First-principles data

When cubic Ba6In2NF (space group Fm-3m) (-3.6% uniaxial strain along [001], other dimensions held) is calculated with PBEsol, the density of states within about 0.2 eV of the Fermi energy is 0.864 states/eV per atom, the energy relative to the unstrained structure is 7.547 meV atom⁻¹ and the uniaxial stress σ (positive in tension) is -2.148 GPa. We ran rev-vdW-DF2 on TaMoS2Se2 (space group P3m1) (+2.25% shear strain between [1-100] and [11-20]) and found that its density of states within about 0.2 eV of the Fermi energy is 0.432 states/eV per atom, its energy relative to the unstrained structure is 2.119 meV atom⁻¹ and its shear component of the stress tensor is 1.460 GPa. When rock-salt AlAs (space group Fm-3m) (+3% biaxial strain in the (001) plane) is calculated with PBE, the density of states within about 0.2 eV of the Fermi energy is 0.414 states/eV per atom, the average Fermi velocity is 7.241 10⁵ m/s, the energy relative to the unstrained structure is 18.06 meV atom⁻¹ and the average of the two in-plane principal stresses (tension taken as positive) is 4.582 GPa. When tetragonal RuCoNiSi6 (space group I4mm) (at 6 GPa) is calculated with r²SCAN, the density of states within about 0.2 eV of the Fermi energy is 0.306 states/eV per atom. When rhombohedral InGaNAs (space group R3m) is calculated with PBE, the density of states within about 0.2 eV of the Fermi energy is 0.107 states/eV per atom. When tetragonal La3Hg (space group I4/mmm) is calculated with LDA, the density of states within about 0.2 eV of the Fermi energy is 1.285 states/eV per atom and the average Fermi velocity is 3.738 10⁵ m/s. When Cd3Zn5 (space group Pmm2) (at 3 GPa) is calculated with LDA (remark: doubtful: it relaxed to a cell whose proportions differ from the given one's by over 8%), the density of states within about 0.2 eV of the Fermi energy is 0.217 states/eV per atom. When orthorhombic GeNbCSn (space group Pmm2) is calculated with PBE, the density of states within about 0.2 eV of the Fermi energy is 0.591 states/eV per atom and the average Fermi velocity is 4.222 10⁵ m/s. When B2 GdMg is calculated with PBEsol (remark: doubtful), the density of states within about 0.2 eV of the Fermi energy is 1.178 states/eV per atom and the spin polarization ratio near the Fermi energy is -15.22 %. When orthorhombic NiWSi4 (space group F222) is calculated with LDA, the density of states within about 0.2 eV of the Fermi energy is 0.682 states/eV per atom. We ran PBE on L12 Au3Ni (space group Pm-3m) (at 6 GPa) (remark: doubtful) and found that its density of states within about 0.2 eV of the Fermi energy is 0.605 states/eV per atom. When ScZrPt4 (space group F-43m) (on the lattice of ScZrIr4) is calculated with PBEsol, the density of states within about 0.2 eV of the Fermi energy is 0.683 states/eV per atom. We ran PBE on orthorhombic In2B2SbP3 (space group Fmm2) and found that its density of states within about 0.2 eV of the Fermi energy is 0.406 states/eV per atom. We ran r²SCAN on monoclinic Ag3In3Bi2 (space group Pm) and found that its density of states within about 0.2 eV of the Fermi energy is 0.368 states/eV per atom. When delafossite silver nickelate (space group R-3m) is calculated with PBE, the density of states within about 0.2 eV of the Fermi energy is 0.521 states/eV per atom, the average Fermi velocity is 2.260 10⁵ m/s, the spin polarization ratio near the Fermi energy is 76.83 % and the largest single-site spin moment (m_max) is 0.736 Bohr magnetons. When AgNiO2 (2H hexagonal, charge-ordered sqrt3 x sqrt3 cell, P6322) is measured, the ordered moment is 1.522 μB (for Ni, 4 K, neutron powder diffraction). We ran rSCAN on orthorhombic Ta2NbGe6 (space group C222) and found that its density of states within about 0.2 eV of the Fermi energy is 0.375 states/eV per atom.